First-principles data

Ti2PtAl in P3m1; EAM (force field) (remark: doubtful: it relaxed to a cell whose proportions differ from the given one's by over 8%); G_Hill 35.08 GPa; Young's modulus (Voigt–Reuss–Hill average) 96.19 GPa; C11 181.1 GPa; C12 110.0 GPa; C13 82.57 GPa; C33 206.9 GPa
hcp Y in P63/mmc, +1.5% biaxial strain in the (11-20) plane; MACE-MPA-0 (machine-learned potential); strain energy Es 3.895 meV per atom; avg. in-plane stress (+ = tension) 1.249 GPa
hexagonal Be in P63/mmc, #194, under 4.5 GPa; DFT-PBEsol; computed electronic band gap 0.00 eV [experiment: Be (P63/mmc) at ambient pressure: band gap 0 eV (a metal, no gap)]
alpha-Ca, +3% shear deformation between [001] and [110]; DFT-r2SCAN; electronic mean free path ℓ at room temperature 24.57 nm
cubic Mg3ZnSe4 in P-43m, #215; PET-OMAD-S (machine-learned potential); atomic volume 25.2 A^3/atom
face-centered cubic Pt, +3% [110] uniaxial strain; MEAM (force field); atomic volume 15.1 A^3/atom [experiment: unstrained Pt (Fm-3m): volume 15.08 Å³/atom (diffraction)]
hexagonal AlB2 in P6/mmm, #191; PET-OMAD-S (machine-learned potential); C44 26.81 GPa; max. Γ phonon freq. (computed cell) 937.7 1/cm; νH 0.262
zinc-blende BSb; AM05 (remark: without LO-TO splitting); highest Γ-point phonon frequency 600 1/cm
6H-SiC in P63mc, #186; DFT-PBE; atomic volume 10.5 A^3/atom [experiment: volume 10.36 Å³/atom (6-layer polytype, diffraction)]
rock-salt ScS, under 2 GPa; DFT-r2SCAN; computed electronic band gap 0.00 eV [experiment: ScS (Fm-3m) at ambient pressure: band gap 0 eV (a metal, no gap)]
hexagonal BN in P-6m2, #187, (0001) plane strained biaxially by +1.5%; rev-vdW-DF2; C33 34.78 GPa; C44 13.66 GPa; strain energy Es 12.83 meV per atom; avg. in-plane stress (+ = tension) 15.03 GPa; νH 0.179 [experiment: unstrained BN (cubic, F-43m): Poisson's ratio 0.12]
cubic CuWMoAl in F-43m, #216; EAM (force field); softest optical mode frequency at q = 0 (negative if unstable) 158.7 1/cm